Computed values

r2SCAN+D3(BJ)-ATM predicts that paraelectric BaAl2O4 has a volume per atom of 14.8 Å3/atom. When it is measured, the volume is 14.88 Å³/atom (diffraction).
rSCAN predicts that RhPdZnAl (#99) (external pressure of 6 GPa) has a volume per atom of 13.2 Å3/atom.
PET-OMAD-S (machine-learned potential) predicts that AlHF2 (#15) has a volume per atom of 10.6 Å3/atom.
LAK predicts that c-BP has a volume per atom of 11.8 Å3/atom. Experimentally, it has a volume of 11.77 Å³/atom (diffraction).